Calculated properties

r²SCAN predicts that monoclinic ordered Cs<sub>0.5</sub>K<sub>1.5</sub>LiSb in Pm (remark: doubtful) has a hole effective mass (harmonic mean over directions) of 2.128 mₑ.

r²SCAN predicts that cubic V<sub>4</sub>SbSe<sub>8</sub> in F-43m has a mean atomic volume of 23 Å³ per atom.

optB88-vdW gives monoclinic Ge<sub>5</sub>Si in P2<sub>1</sub>/m (remark: doubtful: it includes the strain energy of another functional's geometry) a ΔE<sub>f</sub> of 0.0 eV per atom.

PBEsol predicts that the (010) face of monoclinic In<sub>3</sub>BAs<sub>2</sub>Sb<sub>2</sub> in Cm (10.5 Å film) has a CBM depth below vacuum of 4.1 eV.

MACE-MPA-0 (machine-learned potential) predicts that neutral antisite Pb on the Se sublattice (Pb<sub>Se</sub>) (next to 1 Cd and 2 Pb) in triclinic PbCdSeTe in P1 (36-atom cell, from the pure elements) (remark: doubtful: it includes the strain energy of another functional's geometry) has a defect formation enthalpy ΔH<sub>f</sub> of 1.5 eV.

r²SCAN gives Ti5NbMo4Co2 in I4/mmm a net magnetization of 0.1 μ_B/atom.

rev-vdW-DF2 predicts that Te4O4Se3S in Cm (remark: doubtful: it relaxed to a cell whose proportions differ from the given one's by over 8%) has a mean atomic volume of 20 Å³ per atom.

LDA gives tetragonal TaVCrCo in I4/mmm (remark: doubtful: it includes the strain energy of another functional's geometry) a mixing enthalpy with respect to P4/mmm Ta<sub>2</sub>CrCo and P4/mmm V<sub>2</sub>CrCo of 68.20 meV/atom.

As measured, Sr2TiO3F2 (P4/nmm) has a = 3.805, c = 15.566 Å (295 K, powder XRD). HSE06 gives Sr2TiO3F2 in P4/nmm a cell parameter a of 3.773 angstrom, a unit-cell parameter c of 15.78 angstrom, a density of 4.569 g/cm3, an average nearest-neighbour interatomic distance of 2.152 angstrom and a min. internuclear distance of 1.735 angstrom.

r2SCAN+SOC predicts that a neutral Pd monovacancy (V<sub>Pd</sub>) (site 2 of 3) in tetragonal La<sub>2</sub>Pd<sub>4</sub>Zn<sub>3</sub>In in P-4m2 (30-atom cell, from the pure elements) (remark: doubtful: it includes the strain energy of another functional's geometry) has a defect formation enthalpy ΔH<sub>f</sub> of 1.3 eV.

HSE06 gives a Ba atom occupying a La lattice site (Ba<sub>La</sub>) (13-fold site) in trigonal La<sub>6</sub>CoTe<sub>2</sub> in P31m (1 in 18) (remark: doubtful: the cells may differ in a second way, such as a distortion that only some of them made, so their differences needn't come from the stated change) a substitution energy of 0.5 eV.

r2SCAN+rVV10 gives tetragonal CuC<sub>4</sub>N<sub>6</sub> in P4<sub>2</sub>/mnm a strong optical absorption onset E<sub>onset</sub> at 10 μm⁻¹ of 4.885 eV, an optical reflectance for 589 nm light of 9.045 %, an index of refraction n for 589 nm light of 1.860, an extinction coefficient k at 589 nm of 0.014, an index of refraction n for 193 nm light of 1.669 and an extinction coefficient k at 193 nm of 1.597.